Simulation summary

[r²SCAN] rock-salt tin monoarsenide (space group Fm-3m, cubic): electrical resistivity of a square nanowire 8 nm wide at room temperature (r2SCAN) = 15.9 μΩ cm
[r²SCAN] Zr2Ge (space group P-62m, hexagonal): shear modulus G = 73 GPa, Young's modulus E = 183 GPa
[r²SCAN] ordered GaSe0.5S0.5 (space group Pnma, orthorhombic): clamped-ion dielectric permittivity ε(∞) = 6.27; vs observed: GaSe0.5S0.5 (alloy, P63/mmc): electronic permittivity 6.21 (single-oscillator fit of optical refractive index)
[r2SCAN+rVV10] HgZnSeS (space group R3m), (11-20) surface: ionisation energy = 5.89 eV
[r²SCAN] MgTeO4 (space group P21/c, monoclinic): density = 5.36 g cm⁻³, energy above the lowest-energy combination of other phases = -53 meV/atom, cohesive energy = 4.33 eV atom⁻¹
[r²SCAN] Mg2Zn3Se5 (space group C2), (30-2) surface: ionisation energy = 6.16 eV
[r2SCANh] Ba7W4O19 (space group C2/m, monoclinic) (remark: without LO-TO splitting): maximum zone-center phonon frequency (no LO-TO splitting) = 870 cm-1
[perturbation theory (r2SCAN)] AlSiTe (space group R-3m, rhombohedral): electronic dielectric constant supplied to AMSET = 8.2
[HSE06] Mg2Ge3O8 (space group C2/m, monoclinic): calculated energy band gap = 3.49 eV
[HSE06] NaAgPdSe2 (space group Cmc21, orthorhombic): calculated direct band gap = 1.39 eV
[HSE06] kesterite copper zinc tin selenide: calculated direct band gap = 0.78 eV, calculated Eg^SOC = 0.70 eV; vs observed: band gap 1.0 eV (direct), band gap 1.05 eV (kesterite, direct, at zone centre, diffuse reflectance and transmission)
[r2SCAN+rVV10] Ag3Bi4O12 (space group Im-3, cubic): B0 = 133 GPa
[r2SCAN+D4, for the best-conducting or the mean polarisation] Ti3Se2S4 (space group P3m1, trigonal): photon energy for an interband contribution of 1 to the imaginary permittivity (light polarized along the best-conducting direction or polarization-averaged) = 0.47 eV
[HSE06] CuTaO3 (space group C2/m, monoclinic): calculated direct band gap = 2.93 eV, calculated Eg^SOC = 2.85 eV; vs observed: CuTaO3 (R-3c): band gap 2.23 eV (powder, diffuse reflectance)
[r2SCAN+rVV10] Ba2W2N5 (space group C2/m, monoclinic): average volume per atom = 16.6 Å³ per atom
[r2SCAN+rVV10] B2 FeCo (space group Pm-3m, cubic): width of the photon-energy range with indefinite permittivity = 0.00 eV, chroma C* = 2, lightness L* = 76, colour coordinate a* = 2, b* value = 1, lowest principal plasma energy = 7.15 eV